{"compound": "CdSrBaBr6", "space_group": "Imm2, #44", "method": "GAM", "remark": "doubtful", "hole effective mass m_h* harmonically averaged over directions [m_0]": 1.119}
{"compound": "strontium carbonate", "space_group": "R3m, #160", "system": "uniaxial strain ∥ [0001]: +0.75%", "method": "r2SCAN", "lowest ω_opt(Γ) (< 0 if imaginary) [cm-1]": 134.0}
{"compound": "zirconium monoarsenide", "space_group": "P63mc, #186", "experimental value": "ZrAs (P63/mmc): band gap = 0 eV (metallic, no gap)", "method": "HSE03+SOC", "calculated E_g [eV]": 0.00}
{"compound": "Ba2LaNbO6", "space_group": "C2/m", "system": "+2% uniaxial strain along [100], other dimensions held", "method": "PBEsol", "lowest ω_opt(Γ) (< 0 if imaginary) [cm-1]": 41.69}